| Crystal | Space group | Case | Method | Remark | Theoretical band gap [eV] | observed |
|---|---|---|---|---|---|---|
| Ru₂Pt₃(101̄1) | No. 166 | 7.0 Å slab | hybrid DFT (HSE06) | - | 0.00 | - |
| In₄SnTe₅(110) | No. 139 | 12.4 Å slab | hybrid DFT (HSE06) | - | 0.00 | - |
| Ga₃NAsSb(010) | No. 44 | 3.9 Å slab | DFT (r2SCAN) | - | 0.00 | - |
| Na2HgF4 | C2/m | - | HSEsol | - | 4.21 | - |
| MgLu₂Ge₂ | No. 127 | - | hybrid DFT (HSE06) | - | 0.00 | - |
| gallium tantalate(010) | No. 60 | 5.8 Å slab | DFT (PBEsol) | - | 3.66 | bulk GaTaO4 (P2/c): band gap = 4.61 eV (powder, diffuse reflectance) |
| ordered Mg₀.₄Cd₀.₄Zn₀.₂S₀.₆Se₀.₄ | No. 8 | - | hybrid DFT (HSE06) | - | 2.58 | - |
| Sr2MnO3F | P4/nmm | (100) surface, 9.5 Å film | HSE12s | not the ground state; doubtful | 1.62 | - |